## Cd2HgTe3 in Pmn21
HSE06 results
computed maximum bandgap in the neighbourhood of the Fermi energy: 0.873 eV
computed E_LUMO − E_HOMO: 0.873 eV

## cubic indium germanate
LDA results
computed maximum bandgap in the neighbourhood of the Fermi energy: 1.269 eV
computed E_LUMO − E_HOMO: 1.269 eV
measured: In2Ge2O7 (C2/m): band gap = 4.43 eV

## Cs4HCl2Br in No. 10
HSE06 results
computed maximum bandgap in the neighbourhood of the Fermi energy: 4.226 eV
computed E_LUMO − E_HOMO: 4.226 eV

## Cu2Al2S3Se in C2, Mn substituting for Cu, 1 in 8
HSE06 results
remark: doubtful: the cell isn't fully relaxed
computed maximum bandgap in the neighbourhood of the Fermi energy: 2.561 eV
computed E_LUMO − E_HOMO: 0.000 eV
total spin moment per cell: 4.5 Bohr magnetons
largest local spin magnetic moment μ_spin: 4.365 Bohr magnetons

## calcium tungstate (CaWO4) in No. 15, vanadium-for-tungsten substitution, 1 in every 4 substituted
r2SCAN results
computed maximum bandgap in the neighbourhood of the Fermi energy: 3.677 eV
computed E_LUMO − E_HOMO: 0.000 eV

## Zn3AsBr2I in No. 6, I_i^×, supercell size: 28 atoms
HSE06 results
computed maximum bandgap in the neighbourhood of the Fermi energy: 2.242 eV
computed E_LUMO − E_HOMO: 0.000 eV

## BaSr3Ti4O12 in No. 123
PBEsol results
computed maximum bandgap in the neighbourhood of the Fermi energy: 1.827 eV
computed E_LUMO − E_HOMO: 1.827 eV
measured: Ba0.25Sr0.75TiO3 (alloy, Pm-3m): band gap = 3.4 eV (film, UV-vis spectrophotometry)

## Rb3PoH in No. 166, Se_Po, 1 in every 7 substituted
SCAN0 results
computed maximum bandgap in the neighbourhood of the Fermi energy: 3.819 eV
computed E_LUMO − E_HOMO: 3.819 eV

## ZnN6 in C2, Tl substituting for Zn, 1 in 4
HSE06 results
remark: doubtful: the cell isn't fully relaxed
computed maximum bandgap in the neighbourhood of the Fermi energy: 2.986 eV
computed E_LUMO − E_HOMO: 0.863 eV
total spin moment per cell: 1 Bohr magnetons
largest local spin magnetic moment μ_spin: 0.207 Bohr magnetons

## half-Heusler ScRhTe, Co_Rh, 1 in every 8 substituted
HSEsol results
computed maximum bandgap in the neighbourhood of the Fermi energy: 1.067 eV
computed E_LUMO − E_HOMO: 1.067 eV

## LiAlTe2 in I-42d
HSEsol results
computed maximum bandgap in the neighbourhood of the Fermi energy: 2.968 eV
computed E_LUMO − E_HOMO: 2.968 eV

## Fr2LiInCl6 in No. 225, Li_i^×, supercell size: 30 atoms
r2SCAN results
computed maximum bandgap in the neighbourhood of the Fermi energy: 3.053 eV
computed E_LUMO − E_HOMO: 0.000 eV

## BaCu2O2 in No. 141, S_O, 1 in every 12 substituted
HSE06 results
computed maximum bandgap in the neighbourhood of the Fermi energy: 2.675 eV
computed E_LUMO − E_HOMO: 2.675 eV

## rock-salt BaO in Fm-3m, As substituting for O, 1 in 16
vdW-DF-cx results
computed maximum bandgap in the neighbourhood of the Fermi energy: 1.222 eV
computed E_LUMO − E_HOMO: 0.000 eV
measured: undoped BaO (Fm-3m): band gap = 3.9 eV

## Ca2BiTaO6 in R-3
DD-r2SCANH results
computed maximum bandgap in the neighbourhood of the Fermi energy: 4.113 eV
computed E_LUMO − E_HOMO: 4.113 eV

## Zr3Pt4Sb4 in I-42m, neutral Sb vacancy (8-fold site), 33-atom cell
r2SCAN results
remark: doubtful: the moment doesn't fit the electron count, so bands are partly filled on this k-mesh
computed maximum bandgap in the neighbourhood of the Fermi energy: 0.275 eV
computed E_LUMO − E_HOMO: 0.000 eV